Simulation summary

DFT (PBEsol) run on MgGa2Se2Te2 (P1) finished: m_h* (harmonic average over directions) = 0.578 m0, Voigt–Reuss–Hill shear modulus = 16.65 GPa, VRH-averaged elastic modulus E = 42.40 GPa, Hill-averaged Poisson ratio = 0.273, longitudinal wave speed c_L in a polycrystal = 3.316 km/s, transverse sound velocity v_t of the polycrystalline aggregate = 1.852 km/s
DFT (PBEsol) run on Zn6Se4TeS (C222) finished: m_h* (harmonic average over directions) = 0.252 m0, Voigt–Reuss–Hill shear modulus = 28.46 GPa, VRH-averaged elastic modulus E = 74.11 GPa, frequency of the highest optical mode at Γ in the computed cell = 293.5 1/cm, ΔE_mix vs. I-4m2 Zn3Se2Te and I-4m2 Zn3Se2S = 3.361 meV/atom, Hill-averaged Poisson ratio = 0.302
r2SCAN meta-GGA run on In3GaAl4Sb3As5 (Pm) finished: m_h* (harmonic average over directions) = 0.141 m0, ΔE_mix vs. Pm In3GaAl4Sb8 and Pm In3GaAl4As8 = 22.31 meV/atom
r2SCAN+rVV10 run on ZrSnS4 (Pmn21), sheet, 2 layers finished: m_h* (harmonic average over directions) = 0.362 m0
DFT-LDA run on ZrSe2 (P63mc) finished: m_h* (harmonic average over directions) = 0.248 m0
MS-B86bl run on BaSrSi (F-43m) (remark: doubtful) finished: m_h* (harmonic average over directions) = 0.692 m0
HISS run on CrAlSe3 (P21/m), two-dimensional crystal, 2 layers finished: m_h* (harmonic average over directions) = 0.413 m0, maximum site-projected spin moment = 3.181 Bohr magnetons
r2SCAN meta-GGA run on Sr4Zn3F14 (P-62m) (remark: doubtful) finished: m_h* (harmonic average over directions) = 5.854 m0
DFT (PBEsol) run on Cs2CdSnTe4 (I-42m) finished: m_h* (harmonic average over directions) = 0.472 m0
DFT (PBEsol) run on Ba4TeSeH4 (Cmmm) (remark: doubtful) finished: m_h* (harmonic average over directions) = 1.885 m0
GAM run on Au4In4Te3Se5 (P1) finished: m_h* (harmonic average over directions) = 0.650 m0, ΔE_mix vs. I-42m AuInTe2 and I-42m AuInSe2 = 0.563 meV/atom
vdW-DF-C09 run on Zn3CdGe4N8 (P1) finished: m_h* (harmonic average over directions) = 0.535 m0
WC run on Cs4MgAsP (R3m) finished: m_h* (harmonic average over directions) = 1.412 m0, ΔE_mix vs. R-3m Cs4MgAs2 and R-3m Cs4MgP2 = 0.816 meV/atom
r2SCAN meta-GGA run on CdGa2SnO6 (C2/c) (remark: doubtful) finished: m_h* (harmonic average over directions) = 3.012 m0
LMBJ run on LiCu2TaSe4 (P-42m) (remark: doubtful) finished: m_h* (harmonic average over directions) = 0.855 m0
r2SCAN meta-GGA run on Ag2PdF4 (P21/c) (remark: doubtful) finished: m_h* (harmonic average over directions) = 1.856 m0
DFT-LDA run on beta-Zn3As2O6 (remark: doubtful) finished: m_h* (harmonic average over directions) = 2.842 m0
GLLB-SC run on rhombohedral MoS2 finished: m_h* (harmonic average over directions) = 0.733 m0 [experiment: MoS2 (2H, P63/mmc): hole mass 0.8 m_e (in the basal plane, 20 K, ARPES)]
HSE06 hybrid DFT run on Mg2MnCl6 (C2/m), two-dimensional crystal, 1 layer finished: m_h* (harmonic average over directions) = 1.267 m0, maximum site-projected spin moment = 4.608 Bohr magnetons
TASK run on Pb3CdTe4 (Cmmm) (remark: doubtful: the gap is so narrow that the bands may be inverted) finished: m_h* (harmonic average over directions) = 0.106 m0
r2SCAN meta-GGA run on LaYO3 (C2/m) finished: m_h* (harmonic average over directions) = 1.993 m0, Voigt–Reuss–Hill shear modulus = 46.43 GPa, VRH-averaged elastic modulus E = 124.5 GPa, ΔE_mix vs. P-3m1 La2O3 and P-3m1 Y2O3 = 28.33 meV/atom, Hill-averaged Poisson ratio = 0.341, longitudinal wave speed c_L in a polycrystal = 5.629 km/s
vdW-DF2 run on Rb6TeSe5 (P31m) finished: m_h* (harmonic average over directions) = 1.865 m0
HSE06 hybrid DFT run on RhTeBr (R3m) finished: m_h* (harmonic average over directions) = 1.093 m0
r2SCAN+D3(BJ) run on HfTiSnS6 (R3), two-dimensional crystal, 2 layers finished: m_h* (harmonic average over directions) = 0.305 m0